Computed values

GGA-PBE predicts that FeBiSb [P2_1/c] has a net magnetic moment μ of 0.38 Bohr magnetons per atom.

PBE+U predicts that SrCo2Sn2O8 [P1] has a net magnetic moment μ of 0.61 Bohr magnetons per atom.

GGA-PBE predicts that Co3Ga3Al4 [Im-3m] has a net magnetic moment μ of 0.00 Bohr magnetons per atom.

rSCAN gives CsCeO2 [P4/mmm] a net magnetic moment μ of 0.23 Bohr magnetons per atom.

vdW-DF gives SrCaRu2O6 [I-42m] (at 12 GPa) a net magnetic moment μ of 0.32 Bohr magnetons per atom.

r2SCAN+rVV10 predicts that SnVMoSe6 [P3m1] has a net magnetic moment μ of 0.13 Bohr magnetons per atom.

GGA-PBE gives LaNdO3 [P3m1] (+1% (0001) biaxial strain) a net magnetic moment μ of 0.60 Bohr magnetons per atom.

Experimentally, Mn3Ge (D0_22, I4/mmm) has a saturation moment per atom of 0.23 μB (298 K, composition Mn3.4Ge). GGA-PBE gives cubic Heusler Mn3Ge [Fm-3m] (remark: doubtful) a net magnetic moment μ of 0.25 Bohr magnetons per atom.

r²SCAN predicts that Sr2HfRuO6 [P4/mmm] has a net magnetic moment μ of 0.20 Bohr magnetons per atom.

GGA-PBEsol gives SmO [Fm-3m] a net magnetic moment μ of 2.94 Bohr magnetons per atom.

As measured, Fe0.75Pt0.25 (alloy, Fm-3m) has a saturation moment per atom of 2.2 μB (magnetization). GGA-PBEsol gives L12 Fe3Pt a net magnetic moment μ of 1.97 Bohr magnetons per atom.

LDA predicts that TiPS3 [R-3] has a net magnetic moment μ of 0.00 Bohr magnetons per atom.

r²SCAN predicts that MnZnTe2 [P-3m1] (remark: not the ground state) has a net magnetic moment μ of 1.24 Bohr magnetons per atom.

PW91 gives MnCo3PbGa3 [R3] (+2% (0001) biaxial strain) a net magnetic moment μ of 0.61 Bohr magnetons per atom.

GGA-PBEsol gives Fe2AsO5 [I4_1/amd] (using the Fe2PO5 cell parameters) a net magnetic moment μ of 0.00 Bohr magnetons per atom.

GGA-PBEsol predicts that a 2D sheet of ordered CrI0.5Br2.5 (in-plane strain: -2%, biaxial) has a net magnetic moment μ of 0.75 Bohr magnetons per atom.

r2SCAN+rVV10 predicts that C15 CeMg2 has a net magnetic moment μ of 0.40 Bohr magnetons per atom.

PBE+U gives NaNiO2 [P-1] (on the lattice of NaMnO2) a net magnetic moment μ of 0.00 Bohr magnetons per atom.

GGA-PBE predicts that BaCoSO [Cmcm] has a net magnetic moment μ of 0.75 Bohr magnetons per atom.

LDA gives ReMn5Pt2 [P4/mmm] (-3% (001) biaxial strain) a net magnetic moment μ of 0.29 Bohr magnetons per atom.

r²SCAN predicts that κ-Fe3AlC (+1.5% uniaxial deformation along [001]) has a net magnetic moment μ of 1.05 Bohr magnetons per atom.

r2SCAN+rVV10 predicts that CuInF4 [R-3m] has a net magnetic moment μ of 0.02 Bohr magnetons per atom.

HSE predicts that cubic perovskite KNiF3 [Pm-3m] (-1.5% (001) biaxial strain) has a net magnetic moment μ of 0.00 Bohr magnetons per atom.

r²SCAN predicts that TaVSe5 [I4mm] has a net magnetic moment μ of 0.12 Bohr magnetons per atom.

GGA-PBE gives TaRuO4 [P21/c] a net magnetic moment μ of 0.16 Bohr magnetons per atom.

GGA-PBE predicts that CoZnO2 [P3m1] (ordering with P3m1 symmetry, 50% of pairs unlike) has a net magnetic moment μ of 0.75 Bohr magnetons per atom.

optB88-vdW gives Co3Ge2 [P-6m2] (+1.5% uniaxial deformation along [0001]) a net magnetic moment μ of 0.36 Bohr magnetons per atom.

GGA-PBEsol gives Bi2RuCoO6 [P4/mmm] a net magnetic moment μ of 0.29 Bohr magnetons per atom.

PW91 gives NiPd [R-3m] a net magnetic moment μ of 0.54 Bohr magnetons per atom.

LDA gives Fe4CoPtNi2 [P4mm] a net magnetic moment μ of 1.79 Bohr magnetons per atom.

mBJ predicts that ScNiBi [F-43m] (on the lattice of ScNiSb) has a net magnetic moment μ of 0.00 Bohr magnetons per atom.

r²SCAN gives MnFe4Pt2Ni3 [P4mm] a net magnetic moment μ of 1.87 Bohr magnetons per atom.